r2SCAN meta-GGA predicts that the (11-20) surface of Y4PdCu2Zn (R-3m) (7.3 Å film) has a mean nearest-neighbour distance of 2.912 Å, a geometric slab thickness excluding atomic radii of 4.979 Å and a closest atom–atom distance of 2.793 Å.
rev-vdW-DF2 gives Ni3Ti-type TiPd<sub>3</sub> an average DOS within approximately ±0.4 eV of the Fermi level of 0.531 states/eV per atom.
r2SCAN meta-GGA predicts that NbMoCo2Si2 (Pmn21) has an average DOS within approximately ±0.4 eV of the Fermi level of 0.569 states/eV per atom and a ΔH<sub>mix</sub> relative to NbCoSi (Pnma) and MoCoSi (Pnma) of -5.751 meV atom⁻¹.
mBEEF predicts that B2 IrAl (Pm-3m) has an average DOS within approximately ±0.4 eV of the Fermi level of 0.326 states/eV per atom.
r2SCAN meta-GGA predicts that In1 Sb1 Sn1(11-20) surface (#160) (8.5 Å slab) has a mean nearest-neighbour distance of 2.922 Å, a geometric slab thickness excluding atomic radii of 7.500 Å and a closest atom–atom distance of 2.857 Å.
DFT (PBEsol) gives the point defect V<sub>In</sub><sup>×</sup> in Au2 In1 Mg7 (#139) (50-atom cell, μ<sub>i</sub> = μ<sub>i</sub>(pure element)) a defect formation energy of 1.51 eV.
r2SCAN meta-GGA gives Cu1 Ni2 W1(110) surface (#123) (7.5 Å slab) an average DOS within approximately ±0.2 eV of the Fermi level of 0.649 states/eV per atom.
DFT (PBEsol) predicts that the point defect P<sub>i</sub><sup>×</sup> in ordered In<sub>0.875</sub>Al<sub>0.125</sub>P (#42) (32-atom cell, μ<sub>i</sub> = μ<sub>i</sub>(pure element)) (remark: doubtful) has a defect formation energy of 3.01 eV.
DD-r2SCANH predicts that the point defect V<sub>O</sub><sup>×</sup> (next to 2 Fe and 2 Zr) in Fe2 O5 Zr1 (#63) (cell size N<sub>atoms</sub> = 48) (remark: doubtful: the result may owe much to the strain of another method's geometry) has a computed widest DOS gap near the Fermi level E<sub>F</sub> of 1.317 eV and a computed occupied-unoccupied gap of 0.546 eV.
B1WC predicts that the point defect V<sub>Mg</sub><sup>×</sup> (site 2 of 2) in Cd1 Mg2 O4 Zn1 (#123) (cell size N<sub>atoms</sub> = 32) (remark: doubtful) has a total spin magnetic moment of the cell of 0.500 μ_B and a largest atomic spin magnetic moment of 0.071 μ_B.
HSE06 hybrid DFT predicts that Ag5 Ca1 La4 (#123) (remark: doubtful: it includes the strain energy of another functional's geometry) has a ΔH<sub>f</sub> of -0.27 eV per atom.
HSE12 predicts that C substituting for N (site 2 of 8) in InAl3N4 (Pm) (1 in 16) has a computed widest DOS gap near the Fermi level E<sub>F</sub> of 1.765 eV, a computed occupied-unoccupied gap of 1.697 eV, a total spin magnetic moment of the cell of 1 μ_B and a largest atomic spin magnetic moment of 0.473 μ_B.
r2SCAN+rVV10 predicts that the point defect V<sub>Pb</sub><sup>×</sup> in a sheet of Br6 Ca1 Pb2 (cell size N<sub>atoms</sub> = 27) has a computed widest DOS gap near the Fermi level E<sub>F</sub> of 2.892 eV and a computed occupied-unoccupied gap of 0.672 eV.
r2SCAN meta-GGA gives Ga1 Mg1 Zn1(11-20) surface (#187) (8.7 Å slab) a specific surface energy of 0.92 J/m2.
DFT (PBEsol) predicts that Pb3 S2 Se1(100) surface (#11) (14.6 Å slab) has an ionization energy of 4.66 eV.
HSE06 hybrid DFT gives cation-ordered wurtzite Zn<sub>3</sub>WN<sub>4</sub> a unit-cell edge length a of 6.539 Å, a lattice parameter b of 5.658 Å and a unit cell dimension c of 5.316 Å. Measurements on it find a = 6.56, b = 5.681, c = 5.324 Å (synchrotron powder XRD, on the paper's own axes).